crystal, space group, system, functional, remark, result, experiment
NiO, "P42/mmc, #131", "+2% uniaxial strain along [100], other dimensions held", SevenNet-l3i5 (machine-learned potential), -, energy relative to the unstrained structure 1.905 meV/atom; uniaxial normal stress (compression negative) 2.769 GPa, -
tetragonal perovskite BaTiO3, -, +1.6% uniaxial strain along [001], DFT (PBE), -, volume per atom 13.6 Å3/atom, unstrained BaTiO3 (P4mm): volume = 12.86 Å³/atom (diffraction)
In3Al3N4Sb2, P3m1, -, DFT (PBEsol), -, volume per atom 17.7 Å3/atom, -
YLaAl2O6, "P-3m1, #164", -, DFT (PBE), -, hole eff. mass (directional harmonic avg.) 1.753 m₀, -
ScLaBiAlO6, "R3, #146", -, SevenNet-l3i5 (machine-learned potential), -, formation energy -2.80 eV/atom, -
marcasite-type RuP2, Pnnm, -, r²SCAN+rVV10, -, arithmetic mean of the Voigt and Reuss shear moduli 154.4 GPa; Hill-averaged Young's modulus 370.3 GPa; isotropic Poisson ratio (VRH) 0.199; isotropic aggregate VP 8.124 km s⁻¹; polycrystalline shear wave velocity 4.979 km s⁻¹, -
Se2S, "C2, #5", -2% biaxial strain in the (001) plane, r²SCAN+rVV10, -, volume per atom 25.3 Å3/atom, -
rhombohedral Sb, R-3m, +0.5% biaxial strain in the (0001) plane, DFT (PBEsol), -, volume per atom 30.0 Å3/atom, unstrained Sb (R-3m): volume = 30.14 Å³/atom (diffraction)
Ni2CoPtAl4, "P4/mmm, #123", -, DFT (PBEsol), -, calculated E_gap 0.00 eV, -
NbTiS4, "P-3m1, #164", -, PBE+D3(BJ), -, D(E) averaged from about 0.2 eV below to about 0.2 eV above EF 0.406 states/eV per atom, -
PtSe2, -, "two-dimensional structure, +2.4% uniaxial strain in its plane, at right angles to a shortest lattice vector", GLLB-SC, -, hole eff. mass (directional harmonic avg.) 1.348 m₀, -
TiTaMo4, "P2/m, #10", +1.5% biaxial strain in the (001) plane, PET-OMAD-S (machine-learned potential), -, volume per atom 15.9 Å3/atom, -
Fe3NiB4, "Imm2, #44", -, MACE-MPA-0 (machine-learned potential), -, arithmetic mean of the Voigt and Reuss shear moduli 140.6 GPa; Hill-averaged Young's modulus 353.2 GPa; isotropic Poisson ratio (VRH) 0.256; isotropic aggregate VP 7.732 km s⁻¹; polycrystalline shear wave velocity 4.426 km s⁻¹; Debye temperature derived from elastic moduli 738.4 K, -
β-GaS, P63/mmc, -, PBE+D3(BJ), -, formation energy -0.74 eV/atom, formation enthalpy = -1.006 eV/atom (298 K)
In2AuCl3, P-3m1, -, PET-MAD-S 1.6 (machine-learned potential), -, volume per atom 27.9 Å3/atom, -
Ge4ScBi3Te10, "Pm, #6", +0.75% biaxial strain in the (001) plane, DFT (PBEsol), -, avg. in-plane stress (+ = tension) 0.772 GPa, -
rutile GeO2, "P42/mnm, #136", -2.4% uniaxial strain along [001], PET-OMAD-S (machine-learned potential), -, lowest optical phonon frequency at Γ (imaginary shown as negative) 136.4 1/cm, -
MoSi2-type Au2Al, -, -, DFT (PBEsol), -, lattice constant a 3.323 angstrom; unit cell dimension c 8.764 angstrom; density 14.44 g/cm³; average nearest-neighbor distance ⟨dNN⟩ 2.722 angstrom; minimum first-shell coordination distance d_min of Al 2.722 angstrom; first-shell Al bond distance (max.) 3.323 angstrom, -
HfCoNiSi2, "I-4m2, #119", -, DFT-LDA, -, D(E) averaged from about 0.2 eV below to about 0.2 eV above EF 0.753 states/eV per atom; largest on-site spin moment 0.000 μ_B, -
Rb2PdC2, "P-3m1, #164", +1.5% biaxial strain in the (0001) plane, AM05, -, energy relative to the unstrained structure 1.452 meV/atom; avg. in-plane stress (+ = tension) 0.668 GPa, -
K2CuF4, "Fmmm, #69", -, DFT (PBEsol), not the ground state; doubtful, D(E) averaged from about 0.4 eV below to about 0.4 eV above EF 0.316 states/eV per atom, -
LaNiZn2, "Cmmm, #65", +2.4% uniaxial strain along [010], MACE-MPA-0 (machine-learned potential), -, volume per atom 20.0 Å3/atom, -
Cu3In5Sn3Sb, Amm2, "+1.6% uniaxial strain along [010], other dimensions held", DFT (PBEsol), -, calculated E_gap 0.00 eV, -
Sc5AlN6, C2/m, -, PET-MAD-S 1.6+D3(BJ) (machine-learned potential), -, lowest optical phonon frequency at Γ (imaginary shown as negative) 185.1 1/cm, -